According to PBEsol, the Co-Pt compound CoPt (Pm-3m, #221) has a volume of 13.1 A^3/atom. Experiment gives CoPt (P4/mmm) a volume of 13.34 Å³/atom (diffraction). At the PET-OMat-S (machine-learned potential) level, the Ag-In compound Ag2In3 (P-3m1, #164) shows a volume of 24.0 A^3/atom.